First-principles data

r2SCAN+rVV10 run on brucite MgH₂O₂ [P3̄m1] finished: elastic constant C13 = 17.99 GPa, elastic constant C33 = 86.46 GPa, elastic constant C44 = 34.12 GPa, Poisson's ratio (Hill) = 0.200; vs measured: C13 12 GPa (brucite, trigonal, single crystal, 300 K, Brillouin scattering), C33 46.3 GPa (brucite, trigonal, single crystal, 300 K, Brillouin scattering), C44 21.7 GPa (brucite, trigonal, single crystal, 300 K, Brillouin scattering)
PBE+U run on CoAg₄Li₂O₄ [P4₂/nmc] finished: total magnetic moment per atom = 0.3 μB/atom
DFT (PBE) run on BaPbIrO4 [I4mm] (remark: doubtful: it includes the strain energy of another functional's geometry) finished: formation energy = -1.3 eV/atom
PET-OMat-S (machine-learned potential) run on TaNb₄N₅ [C2/m] finished: G_VRH = 104.1 GPa, polycrystalline Young's modulus (Hill) = 278.0 GPa, Poisson's ratio (Hill) = 0.335, polycrystalline longitudinal sound velocity = 6.706 km/s, S-wave velocity of the polycrystalline material = 3.342 km/s, Θ_D (elastic) = 500.6 K
DFT (PBE) run on HgMgO₂ [P3m1] finished: mean atomic volume = 15 Å³ per atom
SCAN run on Hf4Nb [P-3m1] (remark: doubtful: it includes the strain energy of another functional's geometry) finished: formation energy = 0.1 eV/atom
DFT (PBEsol) run on Ge₃N₂O₃ [Cmc2₁] finished: crystallographic density D_x = 5.622 g/cm³, average nearest-neighbor distance = 1.867 Å, a = 3.557 Å, length of lattice vector b = 9.804 Å, cell length c = 9.958 Å, average of the 6 shortest interatomic distances from the Ge site = 1.987 Å
DFT (PBE) run on RhAl (rhodium aluminide) [P3m1] finished: density of states within about 0.2 eV of the Fermi energy = 0.701 states/eV per atom, mean Fermi velocity ⟨v_F⟩ = 4.633 10⁵ m/s
DFT (PBEsol) run on tetragonal titanium dihydride finished: crystallographic density D_x = 3.968 g/cm³, average nearest-neighbor distance = 1.895 Å, a = 3.178 Å, cell length c = 4.133 Å, average of the 8 shortest interatomic distances from the Ti site = 1.895 Å; vs measured: density 3.91 g/cm³ (face-centred tetragonal), a = 4.44 Å (ε, face-centred tetragonal, face-centred tetragonal cell, cathodically formed hydride layer)
DFT (PBEsol) run on Sn2CGe [P63mc], +2% biaxial strain in the (0001) plane, other dimensions held finished: average nearest-neighbor distance = 2.337 Å, minimum first-shell distance around C = 2.205 Å, maximum first-shell C–neighbour separation r_max = 2.374 Å
DFT (PBEsol) run on SmCo2Ge2 [I4/mmm], -2.4% biaxial strain in the (001) plane finished: mean atomic volume = 16 Å³ per atom
DFT (PBEsol) run on zinc-blende gallium(III) antimonide [F4̄3m], [001] axis strained uniaxially by -0.8% finished: mean atomic volume = 28 Å³ per atom
DFT (PBEsol) run on PbAgLi₂ [F4̄3m] finished: crystallographic density D_x = 7.505 g/cm³, average nearest-neighbor distance = 2.870 Å, a = 6.628 Å, average of the 8 shortest interatomic distances from the Pb site = 2.870 Å; vs measured: a = 6.678 Å (diffraction)
SCAN run on Sn₂NiAu [P6̄m2] finished: density of states within about 0.2 eV of the Fermi energy = 0.363 states/eV per atom
DFT (PBEsol) run on La₂ZnTiO₆ (lanthanum zinc titanate) [R3̄], ε_biax = -1% in the (0001) plane finished: out-of-plane strain normal to (0001) = 0.848 %
PET-OMat-S (machine-learned potential) run on VHfN₂ [P6̄m2] finished: minimum optical phonon frequency ω_min at the Γ point (imaginary modes negative) = 165.3 cm-1
DFT (PBE) run on hexagonal zinc(II) selenide, [0001] axis strained uniaxially by +1.6% finished: a = 4.036 Å, cell length c = 6.758 Å, crystallographic density D_x = 5.028 g/cm³, average nearest-neighbor distance = 2.487 Å, minimum first-shell distance around Zn = 2.487 Å, maximum first-shell Zn–neighbour separation r_max = 2.510 Å; vs measured: unstrained ZnSe (wurtzite, P63mc): a = 3.98, c = 6.53 Å, density 5.26 g/cm³ (300 K)
r2SCAN meta-GGA run on TiZr₂HfN₄ [Pmm2], ε_biax = -1% in the (001) plane finished: density of states within about 0.2 eV of the Fermi energy = 0.262 states/eV per atom, ΔE vs. the undeformed cell = 4.473 meV/atom, average in-plane stress (σ_xx + σ_yy)/2 (tensile > 0) = -6.181 GPa
DFT (PBE) run on tetragonal calcium titanium oxide, ε_biax = +1.2% in the (001) plane finished: computed band-gap energy = 2.2 eV; vs measured: unstrained CaTiO3 (orthorhombic, Pnma): band gap 3.6 eV
DFT (PBE) run on AlGa₂InO₆ [R3], (0001) biaxial strain, ε_∥ = +1%, ε_⊥ = 0 finished: ΔE vs. the undeformed cell = 2.849 meV/atom, average in-plane stress (σ_xx + σ_yy)/2 (tensile > 0) = 4.668 GPa
r2SCAN meta-GGA run on Al₅GaN₃As₃ [P3m1] finished: elastic constant C33 = 208.1 GPa, elastic constant C44 = 51.59 GPa, Poisson's ratio (Hill) = 0.289, polycrystalline longitudinal sound velocity = 6.620 km/s, S-wave velocity of the polycrystalline material = 3.607 km/s, Θ_D (elastic) = 476.1 K
rev-vdW-DF2 run on YCaNH₂ [P6̄m2], lattice parameters set to CaScNH₂ values finished: density of states within about 0.2 eV of the Fermi energy = 0.416 states/eV per atom
DFT (PBE) run on KI (potassium iodide) [P6₃/mmc], external pressure of 2 GPa finished: a = 4.723 Å, cell length c = 8.397 Å, crystallographic density D_x = 3.398 g/cm³, average nearest-neighbor distance = 3.441 Å, minimum first-shell distance around I = 3.441 Å, maximum first-shell I–neighbour separation r_max = 3.441 Å; vs measured: KI (Fm-3m) at ambient pressure: density 3.12 g/cm³ (293 to 298 K)
DFT (PBEsol) run on Al₂PSb [R3m], (0001) biaxial strain, ε_∥ = +2%, ε_⊥ = 0 (remark: without LO-TO splitting) finished: ω_max(Γ) = 400 cm-1